Calculated properties

[r2SCAN] IrNiMn4As (space group No. 123): mean atomic volume = 15.0 Å3/atom
[r2SCAN] ZrCuBa2N3 (space group No. 129): mean atomic volume = 19.2 Å3/atom
[r²SCAN+U+rVV10] CoTa2O7 (space group P-1): mean atomic volume = 11.4 Å3/atom
[r2SCAN] In6B (space group No. 8): mean atomic volume = 25.8 Å3/atom
[r2SCAN] Ga4CrGe (space group No. 58): mean atomic volume = 16.7 Å3/atom
[r2SCAN] CrS (space group No. 194): mean atomic volume = 16.0 Å3/atom; vs measured: volume 14.81 Å³/atom (diffraction)
[r2SCAN] KTc4O8 (space group C2/m): mean atomic volume = 11.7 Å3/atom
[r2SCAN] BeOsKH7 (space group No. 91): mean atomic volume = 11.0 Å3/atom
[r2SCAN] Al4LaSi3 (space group No. 164): mean atomic volume = 21.2 Å3/atom
[r²SCAN+rVV10] Ir2BiO7 (space group No. 44): mean atomic volume = 13.0 Å3/atom
[PBEsol] NiCuCa2N2 (space group No. 136): mean atomic volume = 14.6 Å3/atom
[r²SCAN+rVV10] HfYLaSe5 (space group No. 36): mean atomic volume = 26.8 Å3/atom
[r²SCAN+rVV10] Ga2Te (space group No. 141): mean atomic volume = 27.8 Å3/atom
[r²SCAN+rVV10] VInTe3 (space group No. 11): mean atomic volume = 29.9 Å3/atom
[r²SCAN+rVV10] InGeSb (space group No. 31): mean atomic volume = 30.4 Å3/atom
[r²SCAN+U] Ba5Ti8ReO23 (space group P1): mean atomic volume = 12.3 Å3/atom
[r²SCAN+U] Ti3LaO6 (space group No. 12): mean atomic volume = 13.6 Å3/atom
[r2SCAN] Hf3Si5 (space group P-6m2): mean atomic volume = 18.1 Å3/atom
[r²SCAN+U] ScNi2ErO5 (space group No. 14): mean atomic volume = 10.7 Å3/atom
[r²SCAN+rVV10] WHf2O7 (space group No. 1): mean atomic volume = 12.0 Å3/atom
[r2SCAN] AlBaKO3 (space group No. 9): mean atomic volume = 15.5 Å3/atom
[r2SCAN] Zn4CdPd2Rh2Ni (space group No. 123): mean atomic volume = 13.8 Å3/atom
[r2SCAN] Ti2Hf5B2 (space group No. 59): mean atomic volume = 17.2 Å3/atom
[HSE06] NbNi2O5 (space group No. 60): mean atomic volume = 10.5 Å3/atom
[r²SCAN+rVV10] YBiHfO5 (space group P21/c): mean atomic volume = 13.7 Å3/atom
[r²SCANh] mullite-type Ga4Bi2O9: mean atomic volume = 12.9 Å3/atom; vs measured: volume 13.00 Å³/atom (diffraction)
[r2SCAN] LaNbO3 (space group P21): mean atomic volume = 14.1 Å3/atom
[r²SCAN+rVV10] HgBa2As2 (space group No. 36): mean atomic volume = 32.2 Å3/atom
[r²SCAN+U] Fe2Ni3O6 (space group No. 12): mean atomic volume = 9.9 Å3/atom
[r²SCAN+rVV10] ZrYAsS5 (space group No. 4): mean atomic volume = 20.5 Å3/atom
[r2SCAN] Ti3N4 (space group No. 63): mean atomic volume = 9.8 Å3/atom
[r²SCAN+rVV10] TiLaSbS6 (space group No. 11): mean atomic volume = 23.9 Å3/atom